Computed values

Task: estimate the GGA-PBE result for the (100) surface of GaAlN2 (Pmn21) (4.8 Å film).
Answer: E_vac − E_VBM 5.45 eV

Q: What does SevenNet-0 (machine-learned potential) give for the Hf1 N1 Zr1(100) surface (Cmmm) (11.2 Å film)?
A: The E_surf is 1.63 J m-2.

Task: estimate the MACE-MPA-0 (machine-learned potential) result for ordered Sn0.25Si0.25Ge0.5 (Cm).
Answer: excess enthalpy over a mechanical mixture of R3m SnSi3 and R3m SnGe3 13.61 meV atom⁻¹

Task: estimate the r²SCAN result for substitutional iodine on the sulfur site in O3-type sodium chromium disulfide (R-3m) (1 in 14).
Answer: total spin magnetic moment of the cell 22 μ_B and maximum atom-resolved spin moment 2.999 μ_B

Q: What does r2SCAN+rVV10 give for the bcc iron(001) surface (Im-3m) (15.6 Å film)?
A: The magnetic moment per atom is 2.73 μ_B/atom.

Task: estimate the GGA-PBEsol result for the (10-10) surface of Li2HCl (R-3m) (6.7 Å film).
Answer: E_vac − E_VBM 4.77 eV

Task: estimate the mBJ result for substitutional antimony on the germanium site in ordered Ge1.5Si1.5N4 (R3) (1 in 6).
Answer: calculated largest spacing between adjacent energy levels near the Fermi level 1.693 eV and calculated E_gap (HOMO-LUMO) 0.638 eV

Task: estimate the PET-MAD-S 1.6 (machine-learned potential) result for α-tin monoselenide (remark: doubtful: it includes the strain energy of another functional's geometry).
Answer: E_form -0.44 eV/atom
Experiment gives it a formation enthalpy of -0.46 eV/atom (298.15 K).

Q: What does GGA-PBE give for the (001) surface of ZrTi4N5 (Immm) (15.3 Å film)?
A: The E_surf is 2.56 J m-2.

Task: estimate the GGA-PBE result for the Au1 Ni2 Sn1(110) surface (Fm-3m) (6.6 Å film).
Answer: work function 4.75 eV

Q: What does r²SCAN give for a neutral scandium-on-germanium antisite defect (next to 4 Ga, 2 Ge, 4 Sc and 2 Zr) in Ga2 Ge2 Sc1 Zr1 (Amm2) (36-atom cell)?
A: The average DOS within approximately ±0.4 eV of the Fermi level is 0.443 states/eV per atom.

Q: What does LDA give for Ag2NiSn (P4/nmm)?
A: The average DOS within approximately ±0.2 eV of the Fermi level is 0.453 states/eV per atom.

Task: estimate the GGA-PBE result for substitutional titanium on the tantalum site in Ta2O5 (tantala) (Cmmm) (1 in 8).
Answer: ΔE_sub 1.76 eV

Q: What does HSE06 give for the ordered Sc0.5In0.5N(010) surface (C2/m) (8.1 Å film)?
A: The E_vac − E_VBM is 4.65 eV.

Task: estimate the HSE06 result for a sheet of As2Se3.
Answer: E_vac − E_VBM 6.04 eV

Task: estimate the HSE06 result for Mo1 S2 Se2 W1 (P-6m2).
Answer: calculated largest spacing between adjacent energy levels near the Fermi level 1.067 eV and calculated E_gap (HOMO-LUMO) 1.067 eV
Measurements on Mo1 S2 Se2 W1 (alloy, P63/mmc) find an optical gap of 1.74 eV (nanostructure, UV-Vis absorbance).

Q: What does SCAN give for a (111)-oriented surface of Si (silicon) (9.4 Å film, hydrogen-capped)?
A: The E_vac − E_VBM is 5.04 eV.

Q: What does GGA-PBEsol give for a neutral S-on-Cd antisite (site 2 of 3) in ZnCd3S4 (Cm) (32-atom cell, from the pure elements)?
A: The ΔEf is 2.80 eV.

Q: What does GGA-PBE give for the pyrite-type platinum dibismuthide(001) surface (Pa-3) (3.4 Å film)?
A: The average DOS within approximately ±0.2 eV of the Fermi level is 0.504 states/eV per atom.

Task: estimate the GGA-PBE result for the (001) surface of FeCo4 (C2/m) (5.3 Å film).
Answer: magnetic moment per atom 1.91 μ_B/atom

Q: What does GGA-PBEsol give for ordered Si0.5Ge0.5 (P3m1)?
A: The calculated largest spacing between adjacent energy levels near the Fermi level is 0.348 eV and the calculated E_gap (HOMO-LUMO) is 0.348 eV.
In experiments on Si0.5Ge0.5 (alloy, amorphous), the optical gap is 1.45 eV (film, hydrogenated a-Si,Ge:H, about 50 at.% Ge, glow discharge, Tauc plot).

Q: What does LDA give for the Co3 Ir2(001) surface (Immm) (19.4 Å film)?
A: The magnetic moment per atom is 0.97 μ_B/atom.

Task: estimate the LDA result for the t-hafnia(100) surface (7.1 Å film) (remark: doubtful: it includes the strain energy of another functional's geometry).
Answer: E_surf 1.44 J m-2

Q: What does LDA (VWN) give for a (111)-oriented surface of NiSi2 (nickel disilicide) (Fm-3m) (9.4 Å film) (remark: doubtful: it includes the strain energy of another functional's geometry)?
A: The E_surf is 1.28 J m-2.

Task: estimate the GGA-PBEsol result for the (111) surface of L12 MnNi3 (Pm-3m) (6.1 Å film).
Answer: average DOS within approximately ±0.2 eV of the Fermi level 1.409 states/eV per atom, spin polarisation near the Fermi level -24.32 % and maximum atom-resolved spin moment 3.501 μ_B

Task: estimate the PBE+D3(BJ) result for a sheet of YCI (C2/m) (2 layers).
Answer: average DOS within approximately ±0.2 eV of the Fermi level 0.283 states/eV per atom

Q: What does rev-vdW-DF2 give for the (100) surface of SnSi2CGe2 (Imm2) (7.7 Å film) (remark: doubtful: it includes the strain energy of another functional's geometry)?
A: The E_surf is 1.24 J m-2.

Task: estimate the PET-MAD-S 1.6 (machine-learned potential) result for ordered Hf0.5Ti0.5Si2 (Amm2).
Answer: bulk modulus B 130 GPa

Task: estimate the PBE+D3(BJ) result for Cl substituting for S in Be3CS (P3m1) (under -1.2% of biaxial strain in the (0001) plane (on the ordered crystal's own axes), 25% Cl).
Answer: lattice parameter a 3.085 Å, unit-cell parameter c 6.694 Å, doped-site bond distance d_avg, averaged over the 3 nearest neighbours 2.172 Å and volumetric strain based on volume per atom 12.24 %

Q: What does TPSS give for a neutral vanadium vacancy defect in C15 Laves phase TaV2 (24-atom cell, Ta-rich) (remark: doubtful: it includes the strain energy of another functional's geometry)?
A: The ΔEf is 2.76 eV.

Task: estimate the MACE-MPA-0 (machine-learned potential) result for a neutral In vacancy (next to 1 In and 3 S) in a sheet of In2SeS (36-atom cell, from the pure elements).
Answer: ΔEf 2.77 eV

Q: What does GGA-PBEsol give for the Fe2 Mn1 Ni3(110) surface (Pmmm) (8.1 Å film)?
A: The work function is 4.91 eV.